Computed values

Formula  Symmetry  Case  experiment  Method  Remark  Result
Ga4NAs2Sb  I-42m  at 1.5 GPa  -  r²SCAN  -  calculated bandgap energy 0.72 eV
MgTi2Sn intermetallic  P4/mmm  -  -  r²SCAN  -  density 5.315 g/cm3; mean nearest-neighbour (NN) spacing 2.934 angstrom; lattice parameter a 4.149 angstrom; unit-cell parameter c 4.333 angstrom; average distance from the Ti site to its 12 nearest neighbors 2.978 angstrom
ordered Hf0.8Zr0.2S1.8Te0.2  P3m1  -  -  rVV10  -  DOS near E_F (about ±0.4 eV) 0.203 states/eV per atom; modulus of rigidity (Hill average) 23.73 GPa; Young's modulus (Voigt–Reuss–Hill average) 58.91 GPa; C11 125.2 GPa; C12 25.54 GPa; C13 11.37 GPa
strontium calcium lead telluride (Sr2CaPbTe4)  P2/m  +0.5% uniaxial strain along [001]  -  r²SCAN  -  lattice parameter a 8.052 angstrom; length of lattice vector b 4.654 angstrom; unit-cell parameter c 8.128 angstrom; density 5.394 g/cm3; mean nearest-neighbour (NN) spacing 3.270 angstrom; shortest Pb–X distance (X in the first shell) 3.277 angstrom
VNICl3  P-1  -  -  rVV10  -  average volume per atom 25.8 Å³/atom
SnZnLi2S2Se2  C2  -  -  MACE-MPA-0 (machine-learned potential)  -  elastic-constant Debye temperature T_D 258.1 K
TaMoIr10 intermetallic  C2/m  -  -  PBEsol+DMFT  -  largest long-lived d-shell local moment in the paramagnetic state 0.049 μ_B; maximum instantaneous local moment of a d shell 1.747 μ_B; m*/m_band 1.010
L10 IrV  P4/mmm  -  volume 14.00 Å³/atom (diffraction)  PBEsol  -  average volume per atom 13.5 Å³/atom
two-layer pseudowollastonite (CaSiO3)  -  +2.4% uniaxial strain along [001]  -  M06-SX  -  calculated bandgap energy 6.74 eV
MgScCu2  Fm-3m  +1% biaxial strain in the (111) plane  -  SevenNet-l3i5 (machine-learned potential)  without LO-TO splitting  ω_max(Γ) 250 cm⁻¹
barium zinc oxide (Ba2ZnO3)  Immm  on the lattice of Sr2ZnO3  -  HSE06  -  calculated bandgap energy 1.67 eV
TiNb2Al9 intermetallic  Fmmm  -  -  r²SCAN  -  density 4.190 g/cm3; mean nearest-neighbour (NN) spacing 2.699 angstrom; lattice parameter a 5.417 angstrom; length of lattice vector b 8.584 angstrom; unit-cell parameter c 16.24 angstrom; avg. distance from Ti to its 12 NNs 2.815 angstrom
ZnMg3Hg2S4Se2  Pm  -  -  HSE06  -  avg. distance from Zn to its 4 NNs 2.443 angstrom; avg. distance from Mg to its 4 NNs 2.487 angstrom
rubidium gold chloride (Rb2AuCl)  R3m  -  -  r²SCAN  -  average volume per atom 38.8 Å³/atom
Y2Pt3PdZn2 intermetallic  P3m1  -  -  TPSS  doubtful: it includes the strain energy of another functional's geometry  ΔH_f -0.89 eV per atom
Cr2CoAl3  P4/mmm  -  -  r²SCAN  not the ground state  average volume per atom 13.1 Å³/atom